- Sn3Ge5Se7Te in Pm, No. 6, +5.4% shear, axes [100] and [010]: HSE06@PBE computed energy gap 0.92 eV
- Ba3ZrHf2O9 in P4/mmm: revPBE conduction-band effective mass 0.50 m0
- NiCu2Zn in P4/mmm, No. 123, at p = 12 GPa: PBE unit-cell edge length a 3.522 angstrom, cell length c 3.622 angstrom, density ρ 9.283 g/cm^3, mean nearest-neighbour distance 2.490 angstrom, minimum first-shell coordination distance d_min of Ni 2.490 angstrom, longest Ni bond length in the first coordination shell 2.526 angstrom [experiment: NiCu2Zn (P4/mmm) at ambient pressure: a = 3.635, c = 3.635 Å (diffraction)]
- ZrW2TiSi4 in Pmm2, No. 25: PET-OMat-S (machine-learned potential) (remark: without LO-TO splitting) highest-frequency Γ mode without LO–TO splitting 417 cm⁻¹
- bismuth in P4/nmm, No. 129, at p = 1 GPa: SCAN (remark: doubtful) DOS near EF (about ±0.2 eV) 0.540 states/eV per atom, mean Fermi velocity ⟨vF⟩ 14.19 10⁵ m/s
- Ga2AlAs2Sb in P3m1, +0.5% uniaxial strain along [11-20]: PBEsol (remark: without LO-TO splitting) highest-frequency Γ mode without LO–TO splitting 330 cm⁻¹
- CdSiMoO6 in P312, No. 149: BLYP average volume per atom 12.1 Å3/atom
- Hf2TiSiO8 in Cmm2, No. 35: PBEsol density ρ 7.282 g/cm^3, mean nearest-neighbour distance 1.891 angstrom, unit-cell edge length a 6.479 angstrom, b-axis lattice constant 6.531 angstrom, cell length c 6.046 angstrom, ⟨dNN⟩ (Hf site, 6-fold coordination) 2.062 angstrom
- Cd2HgZnSe4 in Cm, No. 8: PBE0@PBE computed energy gap 1.51 eV
- PbCdS2 in Cm, No. 8, at p = 1 GPa: r2SCAN+rVV10 longest Pb bond length in the first coordination shell 2.894 angstrom, ΔV/V0 -2.283 %
- SnGe3Se4 in Pm: rSCAN conduction-band effective mass 0.23 m0
- GeBi2Te4, sheet: PBE computed energy gap 0.32 eV
- aluminum thiophosphate in I222, No. 23, +2.4% equibiaxial strain in (001): r2SCAN+D3(BJ) average volume per atom 24.6 Å3/atom [experiment: unstrained AlPS4 (P222): volume = 23.99 Å³/atom (diffraction)]
- BiSbS3, two-dimensional structure, +2.4% in-plane biaxial strain: HSE06@PBE computed energy gap 1.18 eV
- ZnHfF6 in Fm-3m, No. 225, in the NiHfF6 lattice: PBE mean nearest-neighbour distance 2.002 angstrom, ⟨dNN⟩ (Zn site, 6-fold coordination) 2.027 angstrom
- InGaAsBi in Pmm2, No. 25: RPBE (remark: doubtful) DOS near EF (about ±0.2 eV) 0.076 states/eV per atom